Simulation summary

Compound, Symmetry, Case, Functional, Remark, Result, observed
Hg4S2SeTe, Cm, on the lattice of Pb4S2SeTe, DFT (PBEsol), -, lowest zone-center optical phonon frequency (negative if imaginary) -109.9 cm⁻¹, -
In2NP, R3m, -, r2SCAN+SOC, -, electronic density of states near the Fermi level (within about 0.2 eV) 0.074 states/eV per atom, -
KAuSe2, P4/mbm, -, HSE06 hybrid DFT, -, calculated energy band gap 1.75 eV, -
NaLiCdI4, P2/m, -, BLYP, -, average high-frequency dielectric constant 4.099; static refractive index n(0) averaged over directions 2.025, -
hexagonal CrSi2, -, -3.6% uniaxial strain along [0001], r2SCAN meta-GGA, -, lowest zone-center optical phonon frequency (negative if imaginary) 208.3 cm⁻¹; Tr(κ_L)/3 at 300 K 28.29 W/mK; lattice thermal conductivity perpendicular to the c axis at 300 K 22.45 W/mK; c-axis phonon thermal conductivity κ_ph at T = 300 K 39.97 W/mK; average lattice thermal conductivity of the isotopically pure crystal at 300 K 29.73 W/mK, "unstrained CrSi2 (P6222): thermal conductivity 6 W/(m K) (ceramic, 298 K, pressed and sintered), thermal conductivity 10.5 W/(m K) (single crystal, in the basal plane, 300 K, less the electrons' part), thermal conductivity 14.5 W/(m K) (single crystal, along c, 300 K, less the electrons' part)"
TiO2, P3_221, -, LDA+U, -, atomic volume 16.1 Å³/atom, TiO2 (P42/mnm): volume 10.38 Å³/atom (diffraction)
WRuCoPt, Pmmm, -, DFT (PBEsol), -, atomic volume 13.4 Å³/atom, -
Ta2Al, P6_3/mmc, -, vdW-DF3-opt2, without LO-TO splitting, ω_max(Γ) 354 cm⁻¹, -